Crystal, Space group, experiment, Theory, Calculated band gap [eV]
V3Rh5, Amm2, -, OFR2, 0.00
Al2SiSe, I-42d, -, HSE06, 1.76
KV3O7, C2/m, -, r²SCAN+U, 0.96
Pb3TiO5, P2_1, -, HSE06, 3.51
Mg2FePtO6, R3, -, HSE06, 1.28
Ba3PbCl8, Pm, -, HSE06, 4.97
Ba2CuTeO6, I4/mmm, -, r²SCANh, 2.40
Pb2ZrTiO6, P4mm, -, an optimally tuned hybrid with spin-orbit coupling, 3.43
CaI4, P-1, -, HSE06, 2.17
Ba6N3Br2Cl, P-3m1, -, HSE06, 1.91
monoclinic BaMo2TeO9, -, -, HSE06, 4.09
BaCu2O2, I41/amd, -, HSE06, 2.58
Fe4Zn, Fmmm, -, r2SCAN, 0.00
Pb3Ga3TaSi2O14, P321, -, HSE06, 4.37
BeZnSi2P4, I-4, -, HSE06, 1.95
double perovskite Sr2CuTeO6, -, -, HSE06, 3.57
CuC6H10O4N2·2H2O, P2_1, -, HSE06, 3.91
ZrSnO4, P2/c, -, HSE06, 5.25
elpasolite Rb2NaScF6, -, -, HSE06, 9.38
NaLuTi2O6, Pmn21, -, HSE06, 4.10
beta-Sr2SiO4, P21/c, -, HSE06, 6.34
α-Al2O3, R-3c, band gap 9.0 eV, HSE06, 8.14
Mn2Ga3, I4/mmm, -, r2SCAN, 0.00
CdZn3Se4, P-43m, "CdZn3Se4 (alloy, F-43m): band gap 2.46 eV (film, 15 K, photoluminescence)", HSE06, 2.04